Computed values

Crystal	Symmetry	Case	observed	Functional	Remark	Result
RhCu4Al5	C2/m	+4.5% biaxial strain in the (010) plane, other dimensions held	-	PBEsol	-	mean density of states in a window of roughly ±0.2 eV centred on EF 0.306 states/eV per atom; energy relative to the unstrained structure 49.75 meV atom⁻¹; average in-plane stress (σxx + σyy)/2 (tensile > 0) 11.30 GPa
C14H12F12I2N2	P-1	-	-	r2SCAN	doubtful	harmonic average of the effective mass of holes over crystal directions 6.246 mₑ
WMoRuCo5	C2	-	-	HSE06	-	mean density of states in a window of roughly ±0.4 eV centred on EF 0.482 states/eV per atom
Cu8Ge	I4/mmm	-	-	r2SCAN	-	E_f 0.0 eV/atom
C6H5BrN2	P-1	-	-	r2SCAN+D4	doubtful	harmonic average of the effective mass of holes over crystal directions 4.242 mₑ
CaC2	I4/mmm	+4.5% biaxial strain in the (001) plane	unstrained CaC2 (P-1): volume = 16.32 Å³/atom (diffraction)	AM05	-	cell volume per atom 17 Å³ per atom
V2GaB	P6_3/mmc	-	-	PET-OMAD-S (machine-learned potential)	-	compression modulus 152 GPa
CaPb2Zr3O9	Cmmm	at 4.5 GPa	-	TM	-	calculated energy gap 3.0 eV
HfTi2N	Cmc2_1	-	-	MACE-MPA-0 (machine-learned potential)	-	E_f -1.0 eV/atom
BaAg2	P6/mmm	-	-	r2SCAN	-	θD from the mean sound velocity 167.0 K
BaSrPb	P4/nmm	on the lattice of BaCaPb	-	PBEsol	-	calculated energy gap 0.0 eV
Ti2Pd3NiGe3	Amm2	-2.25% biaxial strain in the (001) plane	-	r2SCAN	-	mean density of states in a window of roughly ±0.2 eV centred on EF 0.853 states/eV per atom; energy relative to the unstrained structure 11.96 meV atom⁻¹; average in-plane stress (σxx + σyy)/2 (tensile > 0) -5.555 GPa
Pb6Mg4Se4TeS5	Pm	-	-	PBEsol	-	harmonic average of the effective mass of holes over crystal directions 0.182 mₑ
LaWO4	Cmmm	-	-	LDA	-	mean density of states in a window of roughly ±0.2 eV centred on EF 0.393 states/eV per atom
Ti2Mo5	R-3m	-	-	MACE-MPA-0 (machine-learned potential)	-	elastic stiffness coefficient c44 109.2 GPa; Poisson's ratio νH in the Hill approximation 0.335; polycrystalline longitudinal elastic wave velocity vl 6.231 km s⁻¹; isotropic aggregate VS 3.103 km s⁻¹; θD from the mean sound velocity 412.6 K
Sn2Ta2O7	C2/m	+1% biaxial strain in the (001) plane	unstrained Sn2Ta2O7 (Fd-3m): volume = 13.04 Å³/atom (diffraction)	r2SCAN	-	cell volume per atom 14 Å³ per atom
TiFeSi2	Fm-3m	-	-	LDA	-	net magnetic moment μ 0.5 Bohr magnetons per atom
Cd2SeTe	P3m1	-	-	evGW0@r2SCAN	-	calculated energy gap 1.3 eV
CuAu-ordered CuInS2	-	-	-	PET-OMat-S (machine-learned potential)	-	arithmetic mean of the Voigt and Reuss shear moduli 25.53 GPa; VRH-averaged elastic modulus E 67.76 GPa; elastic stiffness coefficient c11 110.9 GPa; elastic stiffness coefficient c12 32.33 GPa; elastic stiffness coefficient c13 54.39 GPa; elastic stiffness coefficient c33 83.52 GPa
LaNiO6Br	P312	-	-	HSE06	not the ground state; doubtful: two programs disagree under PBEsol	calculated energy gap 3.0 eV
CePtPO	P4/nmm	at 8 GPa	-	SCAN+rVV10	-	cell volume per atom 15 Å³ per atom
FeNi5	P4/mmm	+3% biaxial strain in the (001) plane, other dimensions held	-	EV93	-	calculated energy gap 0.0 eV
rhombohedral perovskite KNbO3	-	+1.5% shear strain between [11-20] and [1-100]	-	PET-OMAD-S (machine-learned potential)	-	energy relative to the unstrained structure 0.573 meV atom⁻¹; shearing stress 0.969 GPa
Cu2PbSnSeTe3	Ama2	-	-	PBEsol	doubtful	CBM effective mass 0.51 mₑ
MgPdO3	P6_3/mmc	-	-	HSE06	-	calculated lowest direct bandgap 3.315 eV; harmonic average of the effective mass of holes over crystal directions 2.059 mₑ
W2CoAl3	R-3m	-	-	SevenNet-0 (machine-learned potential)	-	cell volume per atom 14 Å³ per atom
Au7Cu	I4/mmm	-	-	r2SCAN	-	compression modulus 153 GPa
double perovskite Ba2MgUO6	-	-	-	r2SCAN	-	calculated energy gap 2.3 eV
scheelite-type LuVO4	I4_1/a	-	-	r2SCAN	-	harmonic average of the effective mass of holes over crystal directions 2.110 mₑ
MoCo4Al5	P4/mmm	-	-	PBEsol	-	cell volume per atom 12 Å³ per atom
Ga4Al3N4As3	Imm2	-	-	PBEsol	-	E_f -0.5 eV/atom
In3AsSb2	P-3m1	-	-	OFR2	-	mean density of states in a window of roughly ±0.4 eV centred on EF 0.532 states/eV per atom